DFT results

## Mn2CoFe3 (Cmmm)
PBEsol+SOC results
density of states N(E) averaged over approximately E_F ± 0.2 eV: 1.513 states/eV per atom
largest on-site spin moment: 1.044 μB
largest absolute orbital contribution to an atom's magnetic moment: 0.033 μB

## WTiCSi (R3m), +1.2% biaxial strain in the (0001) plane
DFT-PBEsol results
density of states N(E) averaged over approximately E_F ± 0.2 eV: 0.715 states/eV per atom
avg. Fermi velocity v_F: 3.875 10⁵ m/s
strain energy E_s: 2.382 meV per atom
mean in-plane normal stress in the tension-positive convention: 2.610 GPa

## intermetallic AgCu₂Ga₅ (Cm)
hybrid DFT (HSE06) results
density of states N(E) averaged over approximately E_F ± 0.2 eV: 0.248 states/eV per atom

## titanium niobium gallium arsenide TiNbGa₂As₂ (P4mm), on the lattice of TiNbSi2As2
revTPSS results
density of states N(E) averaged over approximately E_F ± 0.2 eV: 0.447 states/eV per atom

## intermetallic CaLa₂CoBi (Imma), +0.5% biaxial strain in the (001) plane
DFT (r2SCAN) results
density of states N(E) averaged over approximately E_F ± 0.2 eV: 0.617 states/eV per atom
strain energy E_s: 0.463 meV per atom
mean in-plane normal stress in the tension-positive convention: 0.498 GPa

## 3R-NbS2 (R3m), +1% uniaxial strain along [11-20]
rev-vdW-DF2 results
remark: doubtful: the average over energy may be far from the value at the Fermi level itself, and can even change the other way
density of states N(E) averaged over approximately E_F ± 0.2 eV: 0.944 states/eV per atom

## niobium tungsten molybdenum selenide NbWMoSe₆ (Cm)
HSE12 results
density of states N(E) averaged over approximately E_F ± 0.2 eV: 0.288 states/eV per atom

## LaV2B2 (I4/mmm)
DFT (LDA) results
density of states N(E) averaged over approximately E_F ± 0.2 eV: 1.018 states/eV per atom

## manganese aluminum germanide MnAl₂Ge (Cmcm), -3% biaxial strain in the (010) plane
SCAN+rVV10 results
density of states N(E) averaged over approximately E_F ± 0.2 eV: 0.225 states/eV per atom
degree of spin polarisation around E_F: 42.18 %
largest on-site spin moment: 1.146 μB

## Ti3Au2In (P4/mmm), at 8 GPa
DFT (r2SCAN) results
density of states N(E) averaged over approximately E_F ± 0.2 eV: 0.665 states/eV per atom
degree of spin polarisation around E_F: 12.90 %

## intermetallic MnGa₄ (Im3̄m), +4.5% shear strain between [110] and [001]
r²SCAN+rVV10 results
remark: not the ground state
density of states N(E) averaged over approximately E_F ± 0.2 eV: 0.281 states/eV per atom
degree of spin polarisation around E_F: 67.09 %
largest on-site spin moment: 1.114 μB
strain energy E_s: 7.923 meV per atom
shearing stress: 3.374 GPa
experiment: MnGa4 (Im-3m): ordered moment 0.8 μB (for Mn, at 1.5 K, by neutron powder diffraction, on a polycrystal)

## intermetallic CuNi₂AuIn₂ (Cmmm), on the lattice of PdNi2AuIn2
OFR2 results
density of states N(E) averaged over approximately E_F ± 0.2 eV: 0.597 states/eV per atom

## scandium zirconium iron germanide ScZrFeGe₂ (C2/m)
DFT (r2SCAN) results
density of states N(E) averaged over approximately E_F ± 0.2 eV: 0.648 states/eV per atom
Voigt–Reuss–Hill shear modulus: 81.69 GPa
Young's modulus (Voigt–Reuss–Hill average): 204.2 GPa
Poisson's ratio ν_H in the Hill approximation: 0.250
isotropic aggregate V_P: 6.064 km s⁻¹
polycrystalline shear wave velocity: 3.502 km s⁻¹

## intermetallic Nb₆MgPd₃ (Amm2)
DFT (r2SCAN) results
density of states N(E) averaged over approximately E_F ± 0.2 eV: 0.734 states/eV per atom
Voigt–Reuss–Hill shear modulus: 54.10 GPa
Young's modulus (Voigt–Reuss–Hill average): 146.1 GPa
Poisson's ratio ν_H in the Hill approximation: 0.350
isotropic aggregate V_P: 5.176 km s⁻¹
polycrystalline shear wave velocity: 2.486 km s⁻¹

## intermetallic Sc₂Au₂Cd₃ (R3̄m), -3.6% biaxial strain in the (0001) plane, other dimensions held
DFT-PBEsol results
density of states N(E) averaged over approximately E_F ± 0.2 eV: 0.387 states/eV per atom
strain energy E_s: 43.22 meV per atom
mean in-plane normal stress in the tension-positive convention: -10.33 GPa

## intermetallic Sc₃Ru₂Pt (P4/mmm)
OFR2 results
density of states N(E) averaged over approximately E_F ± 0.2 eV: 0.446 states/eV per atom

## intermetallic CoCuAl (F4̄3m)
DFT-PBEsol results
density of states N(E) averaged over approximately E_F ± 0.2 eV: 0.860 states/eV per atom
avg. Fermi velocity v_F: 2.954 10⁵ m/s

## intermetallic Fe₃Ni (Immm), at 8 GPa
SOGGA results
density of states N(E) averaged over approximately E_F ± 0.2 eV: 1.182 states/eV per atom
avg. Fermi velocity v_F: 2.457 10⁵ m/s
degree of spin polarisation around E_F: -31.20 %
largest on-site spin moment: 2.463 μB

## NbTi₂SiGe₅ (C2), at 4 GPa
r²SCAN+rVV10 results
density of states N(E) averaged over approximately E_F ± 0.2 eV: 0.300 states/eV per atom

## intermetallic Fe₅Pt₄Ni (P4/mmm)
WC results
density of states N(E) averaged over approximately E_F ± 0.2 eV: 0.738 states/eV per atom
degree of spin polarisation around E_F: -45.34 %
largest on-site spin moment: 2.892 μB

## intermetallic MoPt₃ (Pm3̄m), -0.75% biaxial strain in the (001) plane
DFT (LDA) results
density of states N(E) averaged over approximately E_F ± 0.2 eV: 1.524 states/eV per atom
avg. Fermi velocity v_F: 2.798 10⁵ m/s
largest on-site spin moment: 0.000 μB

## scandium bismuth selenide Sc₄BiSe₃ (Pmmm), +2.4% uniaxial strain along [010], other dimensions held
DFT-PBEsol results
density of states N(E) averaged over approximately E_F ± 0.2 eV: 0.561 states/eV per atom
strain energy E_s: 6.347 meV per atom
σ (uniaxial, tension positive): 3.982 GPa

## intermetallic Nb₂Mo₅ (C2/m)
r²SCAN+SOC results
density of states N(E) averaged over approximately E_F ± 0.2 eV: 0.494 states/eV per atom

## Co₃RuGe₃Si (R3)
hybrid DFT (HSE06) results
density of states N(E) averaged over approximately E_F ± 0.2 eV: 0.127 states/eV per atom
degree of spin polarisation around E_F: 100 %
largest on-site spin moment: 1.230 μB